Computed values

RuPt6Ni intermetallic [P4/mmm]
functional: HSE06
calculated band-gap energy: 0.00 eV

NpCuPO [P4/nmm], uniaxial strain ε = +0.8% along [001]
functional: PBEsol
DOS within ~0.2 eV of EF: 1.347 states/eV per atom
spin polarisation of the electronic states near the Fermi level: 95.47 %
maximum spin magnetic moment on a single atom: 3.191 μB
E_strained − E_unstrained: 0.333 meV atom⁻¹
uniaxial tensile stress (negative in compression): 1.172 GPa

Sn3Bi2Se3Te3 [C2/m], (010) biaxial strain, ε = +1%
functional: PBEsol
DOS within ~0.4 eV of EF: 0.310 states/eV per atom
E_strained − E_unstrained: 1.936 meV atom⁻¹
average in-plane stress (tensile positive): 1.062 GPa

LuCuSb2 (lutetium copper antimonide) [P4/nmm]
functional: SG4
V/N: 21.1 A^3/atom

BaSrNi2Rh4In8 [P2/m]
functional: r2SCAN
V/N: 21.8 A^3/atom

PbHg2MgTe4 (lead mercury magnesium telluride) [R3m]
functional: HSE06
volumetric mass density: 6.282 g/cm^3
⟨dNN⟩: 2.864 Å
unit-cell parameter a: 4.650 Å
unit-cell edge length c: 48.40 Å
Mg-site bond length averaged over the 4 nearest neighbours: 2.809 Å

Fe3Pd4Si (iron palladium silicide) [I4/mmm]
functional: r2SCAN
remark: not the ground state
calculated band-gap energy: 0.00 eV

CoNi3Si8 (cobalt nickel silicide) [Cmmm]
functional: LAK
DOS within ~0.4 eV of EF: 0.152 states/eV per atom

V4GaC2As [P-6m2]
functional: LDA
remark: doubtful: it includes the strain energy of another functional's geometry
E_f: -0.60 eV per atom

B3 MgTe
functional: revPBE0
calculated lowest direct band-gap energy E_dir: 4.037 eV
median optical transition energy: 6.506 eV
lab value: band gap = 3.6 eV

AgCu intermetallic [P4/mmm], uniaxial strain ε = -1.5% along [110]
functional: OFR2
V/N: 14.1 A^3/atom

SrAu2Al2 [P4/nmm]
functional: r2SCAN
DOS within ~0.2 eV of EF: 0.416 states/eV per atom

GaOBr [Pmmn]
functional: r²SCAN+rVV10+SOC
harmonic mean of the directional hole effective masses: 1.256 mₑ

C6H8N8O8 [C2/m], under 4.5 GPa pressure
functional: HSE06+D3
first-shell N bond distance (max.): 1.400 Å
ΔV/V0: -13.53 %

Y4ZrN5 (yttrium zirconium nitride) [I4/m]
functional: BEEF-vdW
E_f: -1.73 eV per atom

YV2O6 (yttrium vanadium oxide) [P-31m]
functional: PET-OMat-S (machine-learned potential)
V/N: 11.9 A^3/atom

Hf2VB6 (hafnium vanadium boride) [P6/mmm]
functional: PBEsol
remark: without LO-TO splitting
maximum zone-center phonon frequency (no LO-TO splitting): 920 1/cm

Fe2Ni intermetallic [P-3m1], (11-20) biaxial strain, ε = -3%
functional: EAM (force field)
E_strained − E_unstrained: 25.12 meV atom⁻¹
average in-plane stress (tensile positive): -13.27 GPa

chalcostibite CuSbS2 [Pnma]
functional: GW (G0W0@PBE)
calculated lowest direct band-gap energy E_dir: 1.278 eV
median optical transition energy: 3.580 eV
lab value: smallest direct gap = 1.6 eV (300 K, optical absorption)

In3Ga3NP4As [P1], (010) biaxial strain, ε = -0.75%
functional: PBEsol
E_strained − E_unstrained: 1.109 meV atom⁻¹
average in-plane stress (tensile positive): -1.125 GPa

U2RuGa8 intermetallic [P4/mmm], uniaxial strain ε = +1.6% along [001]
functional: r2SCAN
remark: not the ground state; doubtful
maximum spin magnetic moment on a single atom: 2.305 μB
E_strained − E_unstrained: 1.911 meV atom⁻¹
uniaxial tensile stress (negative in compression): 2.175 GPa

Nb2Co3Sn2 intermetallic [R3m]
functional: PET-OMat-S (machine-learned potential)
modulus of rigidity (Hill average): 42.72 GPa
polycrystalline Young's modulus (Hill): 117.9 GPa
stiffness matrix element C11: 225.5 GPa
stiffness matrix element C12: 146.8 GPa
stiffness matrix element C13: 120.7 GPa
stiffness matrix element C33: 246.3 GPa

Ta4Se3S5 [Cm], 50% unlike-species pairs, Cm ordering
functional: r²SCAN+D3(BJ)
DOS within ~0.4 eV of EF: 0.441 states/eV per atom
energy relative to the Cm ordering with 58% unlike pairs: 0.995 meV atom⁻¹

Al3Cu7 [Cm]
functional: PET-OMat-S (machine-learned potential)
E_f: -0.12 eV per atom